When bcc Fe (space group Im-3m) is calculated with LDA, the volume per atom is 10.5 A^3/atom. In experiments on Fe (Im-3m), the volume is 11.84 Å³/atom (diffraction).
When monoclinic Rh3Al4 (space group Cm) is calculated with MACE-MPA-0 (machine-learned potential), the K_0 is 101 GPa.
We ran r²SCAN on monoclinic TiPtTe4 (space group P2/m) and found that its magnetic moment per atom is 0.04 Bohr magnetons per atom.
When tetragonal V2HfCN2 (space group I4/mmm) (on the lattice of Zr2HfCN2) is calculated with PBE, the electronic density of states near the Fermi level (within about 0.2 eV) is 0.842 states/eV per atom, the spin polarization ratio near the Fermi energy is 61.07 % and the largest single-site spin moment (m_max) is 1.276 μ_B.
When LaYAl2O6 (space group R32) (-1.5% biaxial strain in the (0001) plane, other dimensions held) is calculated with SevenNet-0 (machine-learned potential), the ΔE vs. the undeformed cell is 7.116 meV atom⁻¹ and the mean in-plane stress (negative in compression) is -7.231 GPa.
We ran PBEsol on tetragonal Si2GeSn (space group P-4m2) (+1% biaxial strain in the (110) plane) (remark: doubtful: the gap is so narrow that the bands may be crossed or inverted) and found that its calculated direct gap E_g,dir is 0.112 eV.
We ran vdW-DF on T-phase BiFeO3 and found that its largest single-site spin moment (m_max) is 3.710 μ_B. When BiFeO3 (perovskite, R3c) is measured, the ordered moment is 3.7 μB (for Fe, neutron diffraction).
We ran MACE-MPA-0 (machine-learned potential) on rhombohedral ZnSiSe3 (space group R3c) and found that its volume per atom is 21.3 A^3/atom.